| formula | symmetry | functional | result | lab value |
|---|---|---|---|---|
| rocksalt scandium phosphide | Fm3̄m | PBEsol, at 300 K with vibrations | PBEsol volume at 300 K including vibrational effects 18.28 Å^3/atom | volume 18.74 Å³/atom (diffraction) |
| Sr₂La₂Sb₃ | I4̄ | GGA-PBEsol | mean linear thermal expansion coefficient at 300 K (full QHA, PBEsol) 15.0 ppm/°C; magnitude ratio of negative to positive mode contributions to the CTE at 300 K (PBEsol) 0.0 % | - |
| LiUO₂(BO₃) | P1 | r2SCAN, of the electrons alone, at long wavelengths | birefringence Δn 0.273; refractive index 1.959 | - |
| CaSmCuCoO6 | R3 | r²SCAN | average volume per atom 10.6 Å^3/atom | - |